Simulation summary

| Formula | Space group | Case | Theory | Average volume per atom [Å^3/atom] | observed |
|---|---|---|---|---|---|
| L11 PtCo | - | uniaxially strained by -1.5% along [0001] | MEAM (force field) | 13.5 | unstrained PtCo (P4/mmm): volume 13.34 Å³/atom (diffraction) |
| double perovskite AgRb2SbCl6 | - | - | PET-MAD-S 1.6 (machine-learned potential) | 30.0 | - |
| wurtzite InAs | P63mc | - | r2SCAN | 28.5 | InAs (F-43m): volume 27.79 Å³/atom (diffraction) |
| CoFe3Te4 | P-4m2 | - | rev-vdW-DF2 | 21.3 | - |
| tin | Pm-3m | starting from the Pm-3m structure | PBE | 29.5 | Sn (I41/amd): volume 27.05 Å³/atom (diffraction) |
| chromium tantalate | I41md | antiferromagnetic order between adjacent (001) planes | PBEsol | 10.7 | - |
| Li3InSe2 | Cmme | - | PET-OMat-S (machine-learned potential) | 31.3 | - |
| AlSb | F-43m | - | LDA | 28.5 | volume 28.86 Å³/atom (diffraction) |
| LaCu2Ge2 | I4/mmm | - | PBE | 18.5 | - |
| BNbC2 | P3m1 | - | PET-OMat-S (machine-learned potential) | 10.4 | - |
| Co7Cu | Cmm2 | - | PBE | 11.0 | - |
| CsKSnF6 | P3m1 | - | LDA | 16.1 | - |
| Al5PtW2 | P4/mmm | - | EAM (force field) | 16.6 | - |
| CuBiOTe | P4/nmm | +0.5% biaxial strain in the (001) plane | r2SCAN | 19.7 | - |
| In2CuAgPt4 | P4/mmm | - | MACE-MPA-0 (machine-learned potential) | 16.5 | - |
| half-Heusler MnIrSb | F-43m | - | PBE | 19.0 | - |
| SnSi5Ge6 | P3m1 | biaxially strained by -1.5% in the (0001) plane | r2SCAN | 22.0 | - |
| ZrGe2SiO8 | Cmmm | biaxially strained by +1.6% in the (001) plane | revPBE | 10.7 | - |
| Zr4Hf2CB5 | P3m1 | uniaxially strained by -3% along [0001] | PBEsol | 13.7 | - |
| In3P2As | P3m1 | - | GFN1-xTB (tight binding) | 27.0 | - |
| Ag3Cu2NiSn2 | Amm2 | - | PET-OMat-S (machine-learned potential) | 16.8 | - |
| beta-Y2Si2O7 | C2/m | -1% biaxial strain in the (100) plane | r2SCAN | 12.9 | unstrained Y2Si2O7 (C2/m): volume 12.92 Å³/atom (280 K, diffraction) |
| ordered Sn0.125Ge0.75Si0.125 | Cm | biaxially strained by -3% in the (001) plane | PBEsol | 23.0 | - |
| stannous oxide | Pmn21 | biaxially strained by -2.4% in the (010) plane | LDA | 17.1 | unstrained SnO (P4/nmm): volume 17.46 Å³/atom (diffraction) |
| RuHfSr2O6 | P4/mmm | biaxially strained by +3% in the (110) plane | SevenNet-l3i5 (machine-learned potential) | 13.9 | - |
| rock-salt yttrium mononitride | Fm-3m | biaxially strained by +0.8% in the (001) plane | PET-OMat-S (machine-learned potential) | 14.9 | unstrained YN (Fm-3m): volume 14.65 Å³/atom (diffraction) |
| CdSiN2 | P3m1 | external pressure of 3 GPa | WC | 11.8 | - |
| AlB3N2P2 | P3m1 | external pressure of 1 GPa | GFN1-xTB (tight binding) | 10.0 | - |
| bcc niobium metal | - | - | AM05 | 17.7 | volume 18.56 Å³/atom (diffraction) |
| anti-Ruddlesden-Popper Ba4Sb2O | - | uniaxially strained by +3% along [110] | r2SCAN | 37.1 | unstrained Ba4Sb2O (I4/mmm): volume 33.55 Å³/atom (diffraction) |
| ordered TiTa0.5Nb0.5N2 | P2/m | external pressure of 8 GPa | PBE | 9.9 | - |
| HfPtS4 | C2/m | - | rev-vdW-DF2 | 20.7 | - |